DFT results

Crystal; Symmetry; Case; Functional; Computed bandgap [eV]; expt.
ScZr4TiGe4; P4/m, #83; -; rMS-RPBEl; 0.00; -
Rb2SrF2I2; I4/mmm, #139; -; DD-r2SCANH; 6.65; -
PbZnTe2; I-42d, #122; -; HSE; 1.29; -
HfIrAg; Cmcm, #63; -; HISS; 0.00; -
Nb2TaAu2; I4/mmm, #139; constrained to the Nb2VAu2 lattice; LDA; 0.00; -
HfZrV6Ge4; Amm2, #38; -; optB86b-vdW; 0.00; -
CuAgBiO3; Pc, #7; -; HSE12s+SOC; 0.44; -
SbTeBr; P3m1, #156; -; DD-RSH-CAM; 1.27; -
MnNi2Al3; P4/mmm, #123; -; LDA; 0.00; -
Y3Ru2Sn; P4/mmm, #123; -; HSE12s+SOC; 0.00; -
WO3; P-42_1m, #113; -; M06-SX; 2.96; WO3 (P21/c): band gap 2.7 eV (n-type)
CdHfF6; P4/mmm, #123; ordering with P4/mmm symmetry, 33% of pairs unlike; r2SCANh; 0.86; -
B6PAs3Sb2; P3m1, #156; -; HSE; 1.01; -
HfTe3; Cmcm, #63; -; HSE06+D3(BJ); 0.00; -
Cd4ZnSTe4; R3m; -; GW (G0W0@r2SCAN); 1.24; -
Ag5NiSn2; R3m, #160; -; OFR2; 0.00; -
ZrPd2Cu; I4/mmm; -4.5% biaxial strain in the (110) plane; r²SCAN; 0.00; -
TaWSi2C4; P3m1; -; HSE; 0.00; -
Mo3WSe8; Pm, #6; -; r2SCANh; 1.60; -
Pt6GaGe; I-42m, #121; -; r²SCAN; 0.00; -
Ca3Ga2O6; R-3c; -; GGA-PBEsol; 2.19; -
La2Ni4AuSi3; P-4m2, #115; -; rSCAN; 0.00; -
Cs2BaZn2Se4; C2/m, #12; -; PBEsol+U; 1.73; -
kesterite CdCu2GeSe4; I-4, #82; constrained to the MgCu2GeSe4 lattice; HSE; 1.13; unstrained CdCu2GeSe4 (tetragonal stannite, I-42m): band gap 1.2 eV (single crystal, 300 K, optical absorption)